{"compound": "titanium tungsten nickel silicide (Ti2WNiSi4)", "space_group": "#6", "method": "MACE-MPA-0 (machine-learned potential)", "remark": "without LO-TO splitting", "maximum zone-center phonon frequency (no LO-TO splitting) [1/cm]": 422}
{"compound": "LiPSe2", "space_group": "#12", "method": "r2SCAN+D3(BJ)", "remark": "without LO-TO splitting", "maximum zone-center phonon frequency (no LO-TO splitting) [1/cm]": 404}
{"compound": "diamond (C)", "measured": "highest zone-centre phonon 1332 cm⁻¹ (diamond, single crystal, T2g, Raman)", "method": "GFN1-xTB (tight binding)", "remark": "without LO-TO splitting", "maximum zone-center phonon frequency (no LO-TO splitting) [1/cm]": 1320}
{"compound": "La-In-Sn compound LaIn2Sn", "space_group": "#123", "method": "DFT (PBE)", "remark": "without LO-TO splitting", "maximum zone-center phonon frequency (no LO-TO splitting) [1/cm]": 142}
{"compound": "lithium arsenide (Li3As)", "space_group": "#191", "method": "DFT (PBEsol)", "remark": "without LO-TO splitting", "maximum zone-center phonon frequency (no LO-TO splitting) [1/cm]": 505}
{"compound": "rock-salt SnSe", "method": "MACE-MPA-0 (machine-learned potential)", "remark": "without LO-TO splitting", "maximum zone-center phonon frequency (no LO-TO splitting) [1/cm]": 38}
{"compound": "R-phase BiFeO3", "measured": "highest zone-centre phonon 525 cm⁻¹ (rhombohedral R3c, bulk sample, E mode, Raman spectroscopy)", "method": "DFT (r2SCAN)", "remark": "without LO-TO splitting", "maximum zone-center phonon frequency (no LO-TO splitting) [1/cm]": 630}
{"compound": "Sb2S3", "space_group": "#62", "method": "PBE+D3(BJ)", "remark": "without LO-TO splitting", "maximum zone-center phonon frequency (no LO-TO splitting) [1/cm]": 328}
{"compound": "In4TiAlAs5P", "space_group": "#8", "method": "PET-OMat-S (machine-learned potential)", "remark": "without LO-TO splitting", "maximum zone-center phonon frequency (no LO-TO splitting) [1/cm]": 314}
{"compound": "Pt2Si", "space_group": "I4/mmm", "system": "+1.2% biaxial strain in the (110) plane", "method": "MACE-MPA-0 (machine-learned potential)", "remark": "doubtful; without LO-TO splitting", "maximum zone-center phonon frequency (no LO-TO splitting) [1/cm]": 300}
{"compound": "rubidium nickel sulfide (Rb2Ni3S4)", "space_group": "#69", "system": "[010] axis strained uniaxially by -1.5%", "method": "DFT (PBEsol)", "remark": "without LO-TO splitting", "maximum zone-center phonon frequency (no LO-TO splitting) [1/cm]": 383}
{"compound": "TaWNbAsP2", "space_group": "#8", "method": "MACE-MPA-0 (machine-learned potential)", "remark": "without LO-TO splitting", "maximum zone-center phonon frequency (no LO-TO splitting) [1/cm]": 309}
{"compound": "MgGeN2", "space_group": "#160", "method": "PBEsol+D3(BJ)", "remark": "without LO-TO splitting", "maximum zone-center phonon frequency (no LO-TO splitting) [1/cm]": 821}
{"compound": "cassiterite (SnO2)", "measured": "highest zone-centre phonon 776 cm⁻¹ (rutile, single crystal, B2g, Raman)", "method": "DFT (PBEsol)", "remark": "without LO-TO splitting", "maximum zone-center phonon frequency (no LO-TO splitting) [1/cm]": 734}
{"compound": "Zn2VGe2", "space_group": "Imm2", "method": "PET-OMat-S (machine-learned potential)", "remark": "without LO-TO splitting", "maximum zone-center phonon frequency (no LO-TO splitting) [1/cm]": 271}
{"compound": "NbOs2", "space_group": "Fd-3m", "method": "DFT (PBEsol)", "remark": "without LO-TO splitting", "maximum zone-center phonon frequency (no LO-TO splitting) [1/cm]": 264}
{"compound": "RbTi2PCl6", "space_group": "#123", "method": "PET-OMat-S (machine-learned potential)", "remark": "without LO-TO splitting", "maximum zone-center phonon frequency (no LO-TO splitting) [1/cm]": 252}
{"compound": "aluminum indium nitride (Al3InN4)", "space_group": "#221", "system": "[110] axis strained uniaxially by -2%", "method": "DFT (LDA)", "remark": "without LO-TO splitting", "maximum zone-center phonon frequency (no LO-TO splitting) [1/cm]": 791}
{"compound": "AgAsS2", "space_group": "#166", "method": "DFT (PBE)", "remark": "without LO-TO splitting", "maximum zone-center phonon frequency (no LO-TO splitting) [1/cm]": 255}
{"compound": "tetragonal GeO2", "system": "+6.75% shear, axes [100] and [001]", "measured": "unstrained GeO2 (rutile, P42/mnm): highest zone-centre phonon 870 cm⁻¹ (B2g Raman)", "method": "rigid-ion Morse (force field)", "remark": "without LO-TO splitting", "maximum zone-center phonon frequency (no LO-TO splitting) [1/cm]": 983}
{"compound": "lithium indium gallium oxide (Li2InGaO4)", "space_group": "#12", "method": "MACE-MPA-0 (machine-learned potential)", "remark": "without LO-TO splitting", "maximum zone-center phonon frequency (no LO-TO splitting) [1/cm]": 541}
{"compound": "CuPt-ordered Ga2PAs", "method": "AM05", "remark": "without LO-TO splitting", "maximum zone-center phonon frequency (no LO-TO splitting) [1/cm]": 352}
{"compound": "ZrGe3Si2N8", "space_group": "#6", "method": "MACE-MPA-0 (machine-learned potential)", "remark": "without LO-TO splitting", "maximum zone-center phonon frequency (no LO-TO splitting) [1/cm]": 805}
{"compound": "Zn2SeTe", "space_group": "#160", "method": "RPBE", "remark": "without LO-TO splitting", "maximum zone-center phonon frequency (no LO-TO splitting) [1/cm]": 188}
{"compound": "platinum sulfide (PtS2)", "space_group": "#164", "system": "(0001) biaxial strain, ε = +1.6%", "measured": "PtS2 (P-3m1): highest zone-centre phonon 343 cm⁻¹ (film, Raman)", "method": "GFN1-xTB (tight binding)", "remark": "without LO-TO splitting", "maximum zone-center phonon frequency (no LO-TO splitting) [1/cm]": 276}
{"compound": "cadmium chloride (CdCl2)", "space_group": "#166", "method": "r2SCAN+D3(BJ)-ATM", "remark": "without LO-TO splitting", "maximum zone-center phonon frequency (no LO-TO splitting) [1/cm]": 230}
{"compound": "SrBiSbO6", "space_group": "#149", "system": "under 20 GPa pressure", "method": "DFT (PBE)", "remark": "without LO-TO splitting", "maximum zone-center phonon frequency (no LO-TO splitting) [1/cm]": 691}
{"compound": "ZnSiN2", "space_group": "#160", "system": "(0001) biaxial strain, ε = -1%", "method": "DFT (PBE)", "remark": "without LO-TO splitting", "maximum zone-center phonon frequency (no LO-TO splitting) [1/cm]": 996}
{"compound": "B3 ZnO", "system": "(111) biaxial strain, ε = +2%", "measured": "unstrained ZnO (P63mc): highest zone-centre phonon 551.7 cm⁻¹ (single crystal, 10 K, inelastic neutron scattering)", "method": "PBEsol+D3(BJ)", "remark": "without LO-TO splitting", "maximum zone-center phonon frequency (no LO-TO splitting) [1/cm]": 420}
{"compound": "hafnium germanide (HfGe)", "space_group": "#216", "method": "PET-OMAD-S (machine-learned potential)", "remark": "without LO-TO splitting", "maximum zone-center phonon frequency (no LO-TO splitting) [1/cm]": 210}
{"compound": "CsCl-type TlI", "space_group": "Pm-3m", "measured": "zone-centre TO phonon 53 cm⁻¹ (CsCl type, infrared absorption)", "method": "MS2", "remark": "without LO-TO splitting", "maximum zone-center phonon frequency (no LO-TO splitting) [1/cm]": 28}
{"compound": "Ni-Ag compound Ni3Ag4", "space_group": "#139", "method": "EAM (force field)", "remark": "without LO-TO splitting", "maximum zone-center phonon frequency (no LO-TO splitting) [1/cm]": 238}